La2CrMnS6 [Fm-3m, #225] / PBEsol / cell volume per atom: 19.2 Å3/atom
Cs3ZnCl5 [I4/mcm, #140], +3% uniaxial strain along [110] / PBEsol / cell volume per atom: 33.8 Å3/atom [expt.: unstrained Cs3ZnCl5 (I4/mcm): volume 34.39 Å³/atom (292 K, diffraction)]
Se [P3121, #152] / PBE+D3(BJ) / cell volume per atom: 24.5 Å3/atom [expt.: volume 27.10 Å³/atom (diffraction)]
ordered PbTe0.5S0.5 [Fmmm, #69], at 4 GPa / PBEsol / cell volume per atom: 25.4 Å3/atom
LaNi4Cu [P-6m2], +0.5% uniaxial strain along [0001] / PBEsol / cell volume per atom: 13.9 Å3/atom
PbSnBi2 [R3m, #160], at 6 GPa / PET-OMat-S (machine-learned potential) / cell volume per atom: 29.8 Å3/atom
CoAl7 [Pmmm, #47] / LDA / cell volume per atom: 14.2 Å3/atom
Zr2TiC [P63/mmc, #194] / SevenNet-0 (machine-learned potential) / cell volume per atom: 17.4 Å3/atom
TiSiC2 [P63mc, #186] / PET-OMAD-S (machine-learned potential) / cell volume per atom: 11.6 Å3/atom
RuW7 [Im-3m, #229], +0.8% uniaxial strain along [111] / PBEsol / cell volume per atom: 15.5 Å3/atom
VFe2Co [P4/mmm], +0.75% uniaxial strain along [100] / PBEsol (remark: doubtful) / cell volume per atom: 11.2 Å3/atom
ScBN2 [Pna21, #33] / PET-OMAD-S (machine-learned potential) / cell volume per atom: 9.0 Å3/atom